DFT results

Calculations on the (001) surface of Ba2Cu5Si4 (space group C2/m, monoclinic) (slab: large) with BEEF-vdW, on RPBE's structures yield an E_ads of H2O (BEEF-vdW) of -0.66 eV, an E_ads of NH3 (BEEF-vdW) of -0.69 eV and a BEEF-vdW adsorption energy difference (H2O minus NH3) of 0.023 eV.
Calculations on Mg2HgCdSe4 (space group P-4m2, tetragonal) with r2SCAN+rVV10 yield a magnetization M of 0.0 μB/atom.
With r2SCAN, we obtain for the (30-31) surface of TaPt3 (space group P63/mmc) a surface energy of 2.2 J/m2.
Calculations on Zr3TiO (space group Pm-3m, cubic) with r2SCAN yield a heat of formation of -1.2 eV atom⁻¹.
With PBE0, we obtain for KLiPbF6 (space group P-31c) an average volume per atom of 17 Å³ per atom.
With r2SCAN, we obtain for the (11-23) surface of Mg2PdCu3 (space group R-3m) a surface energy of 1.4 J/m2.
Calculations on SrSnO3 (space group R-3, rhombohedral) with DD-RSH-CAM with spin-orbit coupling yield a theoretical energy by which the lowest direct gap exceeds the band gap with the DD-RSH-CAM functional of 0.31 eV.
Calculations on indium-site vanadium in CdInPSe (space group R3m, rhombohedral) with the study of a defect (r2SCAN+rVV10, against HSE06's band edges) yield a ΔHf of the defect at EF = E_VBM + Eg/2 in its most favorable growth limit of 1.51 eV.
Calculations on Co5Ni (space group P-62m, hexagonal) with r2SCAN+rVV10 yield an average volume per atom of 10 Å³ per atom.
Calculations on MgZnGeS4 (space group I-4, tetragonal) with HSE06 yield a theoretical Eg^dir of 3.53 eV and a theoretical band gap in the presence of spin-orbit coupling of 3.50 eV.
With r2SCAN+rVV10, against HSE06's band edges, we obtain for an interstitial bromine atom in Sb4Se3S3 (space group Pmc2_1, orthorhombic) a donor ionization energy of 0.53 eV, a defect acceptor level above the valence band edge of 0.96 eV and a depth ΔE of the deepest defect level from the closer of Ec and Ev of 0.53 eV.
Calculations on the (11-20) surface of Ti4SnSb (space group P-6m2, hexagonal) with r2SCAN yield a non-dissociative H2O adsorption energy with the r2SCAN functional of -0.78 eV.
Calculations on sulvanite-type Cu3NbSe4 with HSE06 yield a theoretical Eg^dir of 2.74 eV and a theoretical band gap in the presence of spin-orbit coupling of 2.16 eV. Experiment gives it a smallest direct gap of 2.45 eV (powder, optical absorption) and a band gap of 2.13 eV (optical).
With HSE06, we obtain for GaSiO3 (space group P-31m, trigonal) a theoretical VBM–CBM gap of 5.5 eV.
With r2SCAN, we obtain for the (11-20) surface of Ca2YBiO6 (space group R3, rhombohedral) a surface energy of 1.3 J/m2.
With the study of adsorption in BEEF-vdW (on RPBE's structures), we obtain for the (110) surface of RhCuAl2 (space group Fm-3m, cubic) a BEEF-vdW ensemble spread in ΔE_ads(CO) of 0.12 eV.
Calculations on TlBiO2 (space group C2/c, monoclinic) with DD-r2SCANH with spin-orbit coupling yield a theoretical VBM–CBM gap of 2.4 eV.
Calculations on the (103) surface of MgCdZn2Te4 (space group I-42m, tetragonal) with r2SCAN+rVV10 yield a surface energy of 0.5 J/m2.
Calculations on LiLa(CN2)2 (space group P2_1/m, monoclinic) with evGW0 yield a theoretical VBM–CBM gap of 5.4 eV.
With r2SCAN, we obtain for the (211) surface of W5Si3 (space group I4/mcm, tetragonal) a surface energy of 2.5 J/m2.
With HSE06, we obtain for NaCoPO4 (space group Pnma) a theoretical Eg^dir of 4.95 eV.
Calculations on the (11-24) surface of CaRh2Si (space group P6_3/mmc, hexagonal) with r2SCAN yield an E_vac − EF of 3.7 eV.
Calculations on Th2CoC (space group Cmcm, orthorhombic) with r2SCAN yield an average volume per atom of 20 Å³ per atom.
Calculations on Ga2S3 (space group R-3m, rhombohedral) with r2SCAN+D4 yield a magnetization M of 0.0 μB/atom.
Calculations on the (001) surface of Sc2Rh (space group I4/mmm, tetragonal) with r2SCAN yield a surface energy of 1.0 J/m2.
Calculations on Li2Ni3Zn4 (space group P-3m1, trigonal) with r2SCAN yield a magnetization M of 0.0 μB/atom.
With a hydrogen-like model (on r2SCAN's band mass), we obtain for gallium-site silicon in Sr5Ga6O14 (space group P2_1/c, monoclinic) (remark: a hydrogen-like estimate) a donor ionization energy of 0.04 eV and a depth ΔE of the deepest defect level from the closer of Ec and Ev of 0.04 eV.
With HSE06, we obtain for wulfenite (PbMoO4) a smallest HSE06 direct gap between the first and second conduction bands near the band edge (up to 5 eV) of 0.48 eV.
With r2SCAN, we obtain for Cr3Si-type Nb3Rh a heat of formation of -0.3 eV atom⁻¹.
With r2SCAN+rVV10, we obtain for BiZr4Te3 (space group Pmmn, orthorhombic) a heat of formation of -0.9 eV atom⁻¹.
Calculations on Ti3PbC2 (space group P6_3/mmc, hexagonal) with r2SCAN yield a heat of formation of -0.8 eV atom⁻¹.
With r2SCAN, we obtain for Sc5SiTe5 (space group Cm) a crystallographic density Dx of 5.06 g/cm^3, a decomposition energy ΔEd (compound minus competing phases) of 40 meV/atom, an E_coh of 4.58 eV atom⁻¹ and a Fermi-level density of states of 0.26 per eV per atom.